SrPd2As2 (P4/mmm) / r2SCAN meta-GGA / volume: 20.2 Å³/atom
Hf5Ga2N3 (No. 166) / r2SCAN meta-GGA / volume: 14.6 Å³/atom
SbP3N6 (No. 215) / r2SCAN+rVV10 / volume: 14.2 Å³/atom
Os3Ti2Si (No. 65) / r2SCAN meta-GGA / volume: 13.9 Å³/atom
Fe6NbGe6 (No. 71) / r2SCAN meta-GGA / volume: 13.7 Å³/atom [experimental value: Fe6NbGe6 (P6/mmm): volume = 13.40 Å³/atom (diffraction)]
AlInPd4 (No. 26) / r2SCAN+rVV10 / volume: 15.3 Å³/atom
Mo4ScN6 (No. 162) / r2SCAN meta-GGA / volume: 10.7 Å³/atom
CsSc20S22 (Pmm2) / r2SCAN+rVV10 / volume: 19.4 Å³/atom
Fe2Mn5 (No. 15) / r2SCAN meta-GGA / volume: 13.3 Å³/atom
defect chalcopyrite zinc indium telluride / HSE06 hybrid DFT / volume: 34.4 Å³/atom
Ti2LaBaO5N (No. 26) / HSE06 hybrid DFT / volume: 12.4 Å³/atom
Ga3Cu3Te4Se2 (No. 5) / r2SCAN+rVV10 / volume: 25.1 Å³/atom
AlMg2CuTe4 (No. 82) / r2SCAN+rVV10 / volume: 30.1 Å³/atom
Y4Rh3O6H2Se2S2 (No. 164) / r2SCAN+D4 / volume: 14.2 Å³/atom
Nb7N9 (No. 152) / r2SCAN meta-GGA / volume: 11.4 Å³/atom
Zr3C2Bi2 (No. 166) / r2SCAN meta-GGA / volume: 20.3 Å³/atom
La3N2F2 (R-3m) / r2SCAN+D4 / volume: 17.9 Å³/atom
silicon(IV) oxide (No. 12) / r2SCAN meta-GGA / volume: 14.3 Å³/atom [experimental value: SiO2 (P3121): volume = 12.56 Å³/atom (diffraction)]
AlZnAsTe (No. 31) / r2SCAN meta-GGA / volume: 25.5 Å³/atom
AlSiC2 (No. 164) / r2SCAN meta-GGA / volume: 10.6 Å³/atom
RaCd2As2 (P-3m1) / r2SCAN+rVV10 / volume: 28.3 Å³/atom
Ta2W3Sn (P4/nmm) / r2SCAN meta-GGA / volume: 18.3 Å³/atom
zinc metagermanate (No. 15) / r2SCAN meta-GGA / volume: 11.2 Å³/atom
V4Ti2N5 (No. 65) / r2SCAN meta-GGA / volume: 9.7 Å³/atom